First-principles data

epsilon-FeSi; DFT (LDA); spin moment per Fe atom: 0.00 Bohr magnetons
NaI (Fm-3m); AM05; lattice constant a: 6.513 Å [measured: a = 6.47 Å (298 K)]